Computed values

At the HSE06 level, SrHgF₂ [No. 166] shows an atomic volume of 30.7 Å³/atom.
According to r²SCAN, Ta₂Ni₂Ru [No. 139] has an atomic volume of 14.0 Å³/atom.
At the r²SCAN level, KRh₂B₂ [No. 70] shows an atomic volume of 15.0 Å³/atom.
According to r2SCAN+rVV10, Na₂CdSn [No. 194] has an atomic volume of 26.7 Å³/atom. As measured, Na2CdSn (P63/mmc) has a volume of 27.25 Å³/atom (diffraction).
According to r²SCAN, Y₂Ni₉Al₈ [No. 166] (non-spin-polarized) has an atomic volume of 13.7 Å³/atom.
According to PBE, CrMnP [No. 189] has an atomic volume of 12.0 Å³/atom.
According to r²SCAN, ThIr₂Si₂ [No. 129] has an atomic volume of 17.3 Å³/atom.
At the PBE level, MgTi₂B₂O₂ [No. 166] shows an atomic volume of 9.3 Å³/atom.